MnCu4Zn5 (space group P4/mmm) | PET-OMat-S (machine-learned potential) | heat of formation -0.07 eV per atom
monoclinic La2LiO6Os (space group P21/c, No. 14) | HSE | calculated band gap 2.04 eV
Hf6SnBi2 (space group P-62m), P-62m order with 50% unlike pairs | HSE | N(E) within ~0.4 eV of EF 0.374 states/eV per atom
tetragonal CoGa5U (space group P4/mmm, No. 123) | PET-OMat-S (machine-learned potential) | atomic volume 17.4 Å3/atom; vs measured: volume 17.24 Å³/atom (diffraction)
γ-NOTa | r²SCAN | cell parameter a 13.09 Å | b 3.864 Å | cell length c 6.732 Å | volumetric mass density 8.639 g/cc | nearest-neighbor distance averaged over all atoms 1.947 Å | β angle of the conventional unit cell 107.7 °; vs measured: a = 12.931, b = 3.874, c = 6.698 Å (powder X-ray diffraction, on the paper's own axes)
Mn2HgC (space group R-3m), spins parallel | PBEsol+SOC | N(E) within ~0.4 eV of EF 0.536 states/eV per atom | largest local magnetic moment (spin contribution) 2.228 μB | largest orbital moment magnitude on any atom 0.010 μB
cubic AgCu4Sn (space group F-43m, No. 216) | HSE (remark: doubtful: it includes the strain energy of another functional's geometry) | heat of formation 0.01 eV per atom
Tl5HF4 (space group C2/m) | GGA-PBEsol | directionally averaged hole effective mass (harmonic mean) 0.366 m_0
TaSiGe (space group P3112), -2.4% uniaxial strain along [0001] | PET-OMAD-S (machine-learned potential) | atomic volume 14.9 Å3/atom
CaMgCd2Al2 (space group P-3m1) | SevenNet-0 (machine-learned potential) | K0 47 GPa
ScMn2Ga5 (space group I4/mmm), no spin | GGA-PBEsol | N(E) within ~0.4 eV of EF 1.100 states/eV per atom | ΔE vs. FM start 459.6 meV per Mn atom
tetragonal OsRb3Se4 (space group I4/mmm, No. 139) | r²SCAN | N(E) within ~0.2 eV of EF 0.540 states/eV per atom | spin polarization near the Fermi level 0.89 % | largest local magnetic moment (spin contribution) 1.185 μB
orthorhombic tellurium dioxide (space group Ima2, No. 46) | GGA-PBEsol | atomic volume 16.2 Å3/atom; vs measured: TeO2 (P41212): volume 14.70 Å³/atom (diffraction)
triclinic O2S2Sb4SeTe (space group P1, No. 1) | PBEsol+D3(BJ) | calculated band gap 0.60 eV
orthorhombic LaO4W (space group Cmmm, No. 65) | DFT-LDA | atomic volume 13.9 Å3/atom
rhombohedral AgF6Ru (space group R-3, No. 148), -2.4% uniaxial strain parallel to [0001] | HSE | calculated band gap 2.41 eV
cubic CoRu7 (space group Fm-3m, No. 225) | GGA-PBEsol (remark: without LO-TO splitting) | ω_max(Γ) 218 cm⁻¹
tetragonal pentaniobium trisilicide (space group I4/mcm, No. 140), ε_biax = -1.2% in the (110) plane | HSE | N(E) within ~0.4 eV of EF 0.326 states/eV per atom
orthorhombic tantalum pentoxide (space group Pbam, No. 55), +2% uniaxial deformation along [100], cell otherwise fixed | GGA-PBEsol (remark: doubtful) | directionally averaged hole effective mass (harmonic mean) 4.978 m_0
tetragonal Au3Ta (space group I4/mmm, No. 139) | PET-OMAD-S (machine-learned potential) | elastic tensor component C44 103.3 GPa | νH 0.394 | longitudinal sound speed in the polycrystalline material 3.719 km s⁻¹ | transverse elastic wave velocity in the polycrystal 1.554 km s⁻¹ | Debye temperature ΘD from the average sound velocity 204.1 K
L12 Co3V | DFT-LDA | N(E) within ~0.2 eV of EF 0.926 states/eV per atom | Fermi-surface average of vF 2.715 10⁵ m/s
tetragonal Nb5Te4 (space group I4/m, No. 87), [001], [100] shear strain component = +3.38% | r²SCAN | N(E) within ~0.2 eV of EF 0.576 states/eV per atom | total energy per atom referenced to zero strain 4.968 meV per atom | shearing stress 2.119 GPa
monoclinic Ag2Cu3In (space group C2, No. 5) | GGA-PBEsol | N(E) within ~0.2 eV of EF 0.283 states/eV per atom
cubic Ta5Ti3 (space group Im-3m, No. 229), constrained to the Ta5W3 lattice | GGA-PBEsol (remark: without LO-TO splitting) | ω_max(Γ) 224 cm⁻¹